{"compound": "W2S3Se", "space_group": "P3m1", "method": "LDA", "energy of formation [eV per atom]": -1.0}
{"compound": "niobium arsenide", "space_group": "I4_1md", "method": "GGA-PBEsol", "bulk modulus [GPa]": 178, "experiment": "bulk modulus 179.6 GPa (tetragonal, powder, 300 K, high-pressure XRD)"}
{"compound": "Ca6TiO8", "space_group": "Fm-3m", "method": "GGA-PBEsol", "lowest optical phonon at the zone centre (negative if imaginary) [cm⁻¹]": 127.5, "mean electronic relative permittivity": 3.891}
{"compound": "silver aluminium telluride", "space_group": "P-3m1", "method": "GGA-PBE", "bulk modulus [GPa]": 53}